DFT results

[vdW-DF2] Ta2O5 (space group Cmmm, #65), (010) surface, 6.6 Å film: EA = 3.9 eV; vs experiment: Ta2O5 (phase not stated): electron affinity 3.3 eV
[r2SCAN+rVV10] BiSbSe3 (space group R3m, #160), freestanding sheet, 2 layers (remark: doubtful): E_vac − E_VBM = 5.6 eV
[PBE] HfZr2GeSi2N8 (space group Pm, #6): V/N = 14 Å3/atom
[PBEsol] LiZnP (space group F-43m, #216), gallium substitutional on zinc, 25% Ga: cell parameter a = 5.737 Å, ⟨d⟩ from the doped site to its 4 NNs = 2.519 Å
[PBEsol] AlIn5N6 (space group P31m, #157): frequency of the highest optical mode at Γ in the computed cell = 655.1 cm-1, mixing energy relative to AlN and InN in the P63mc structure = 17.11 meV/atom
[r2SCAN+D3(BJ)] Ag2O3 (space group Fdd2), neutral O vacancy (2-fold site), 30-atom cell, Ag-rich (remark: doubtful: it includes the strain energy of another functional's geometry): ΔEf = 0.5 eV
[rSCAN] Ga3AlN4 (space group P3m1): theoretical largest energy gap near the Fermi level = 2.799 eV, theoretical E_LUMO − E_HOMO = 2.799 eV; vs experiment: Al0.25Ga0.75N (alloy): optical gap 4.2 eV (film, nanostructure, 10 K, approximate absorption edge, waveguide layer in GaN quantum dot heterostructure, photoluminescence excitation)
[HSE06@PBE] SrF2, (110)-oriented film, about 8 Å thick: EA = 0.8 eV
[r2SCAN+rVV10] Na3AlP2 (space group C2/c), Si substituting for P, 1 in 8: total spin moment per cell = 1 μB, highest spin magnetic moment among all atomic sites = 0.193 μB
[rVV10] Ge4STeSe2 (space group Pm, #6): V/N = 26 Å3/atom
[HSE06@PBE] In2SeS (space group Cm), sheet, 1 layer: theoretical minimum direct band gap = 2.601 eV
[r2SCAN+rVV10] Si2GeSn (space group P3m1), neutral Si vacancy (next to 1 Ge and 3 Sn), 36-atom cell: theoretical E_LUMO − E_HOMO = 0.000 eV
[LDA] 2H-MoSe2, neutral interstitial molybdenum, 24-atom cell (remark: doubtful: the moment doesn't fit the electron count, so bands are partly filled on this k-mesh): total spin moment per cell = 3.668 μB, highest spin magnetic moment among all atomic sites = 2.612 μB
[PBEsol] ZrMoTe4 (space group P21/m, #11): density of states within about 0.4 eV of the Fermi energy = 0.457 states/eV per atom
[PBE] MnNiCl4, indium substitutional on manganese in a sheet, 16.7% In: work function φ = 5.2 eV
[SCAN] α-Si3N4 (space group P31c, #159), gallium substitutional on silicon (site 2 of 2), 1 in 12 (remark: doubtful: it includes the strain energy of another functional's geometry): ΔE_sub = 4.0 eV
[PBEsol] Ni2GaAs (space group Pmn21): density of states within about 0.2 eV of the Fermi energy = 0.396 states/eV per atom
[r²SCAN] TiSnO4 (space group Cmmm, #65), zirconium substitutional on titanium, 1 in 4 (remark: doubtful: it includes the strain energy of another functional's geometry): ΔE_sub = -1.2 eV
[HSE06] Cr3AlO4Cl4, neutral chromium-site vacancy (6-fold site) in a sheet, 24-atom cell (remark: doubtful): E_vac − E_VBM = 7.2 eV
[r2SCAN+D3(BJ)] CdZnCl4 (space group C2/m), sheet, 2 layers: theoretical band gap Eg = 4.6 eV
[PBEsol] Pb2SSe (space group P4/mmm, #123), (110) surface, 9.0 Å film: E_vac − E_VBM = 4.4 eV
[rev-vdW-DF2] WMoO6 (space group Pmc21, #26), freestanding sheet, 2 layers: direction-averaged hole mass mh (harmonic mean) = 1.212 m₀
[PBE] Pb3Ge2Si (space group P3m1, #156), (11-20) surface, 6.8 Å film: work function φ = 4.2 eV
[HSE06] zinc-blende CdS: theoretical band gap Eg = 2.2 eV; vs experiment: band gap 2.5 eV (β, zincblende)
[PBE] InCu7O4 (space group C2/m, #12), neutral oxygen-site vacancy (3-fold site), 24-atom cell: mean outward relaxation of the nearest neighbours around the defect = -0.250 Å, greatest distance moved by any host atom = 0.554 Å
[PBEsol] Ba2PCl (space group R-3m), (11-20) surface, 6.9 Å film: E_vac − E_VBM = 2.9 eV
[PBE] Al2CO (space group Ima2, #46), arsenic substitutional on oxygen (site 2 of 2), 1 in 8: cell parameter a = 6.456 Å, b-axis lattice constant = 6.395 Å, c-axis lattice parameter = 9.460 Å, ⟨d⟩ from the doped site to its 4 NNs = 2.332 Å, relative variation of the volume per atom = 5.117 %
[r²SCAN] demicheleite-(I) (BiSI) (space group Pnma, #62): cell parameter a = 8.773 Å, b-axis lattice constant = 4.197 Å, c-axis lattice parameter = 10.69 Å, D_calc = 6.212 g/cm³, average nearest-neighbor distance = 2.796 Å, avg. distance from S to its 3 NNs = 2.706 Å; vs experiment: a = 8.516, b = 4.176, c = 10.264 Å (powder, 300 K, synchrotron XRD, on the paper's own axes), density 6.87 g/cm³ (298 K, X-ray)
[PBEsol] Sc2InAl2N5 (space group C2/m, #12): theoretical largest energy gap near the Fermi level = 1.744 eV, theoretical E_LUMO − E_HOMO = 1.744 eV
[PBE] Hf2TiCN2 (space group P3m1, #156), neutral hafnium-on-titanium antisite (next to 6 N), 36-atom cell: mean outward relaxation of the nearest neighbours around the defect = 0.026 Å, greatest distance moved by any host atom = 0.046 Å
[optB88-vdW] TiNb2MoSi8 (space group C222, #21), bismuth substitutional on silicon (next to 1 Mo, 2 Nb, 9 Si and 2 Ti), 12.5% Bi: density of states within about 0.4 eV of the Fermi energy = 0.373 states/eV per atom
[PBEsol] Ge (space group P-3m1, #164), substitutional gallium impurity, 1 in 36: ΔE_sub = 0.1 eV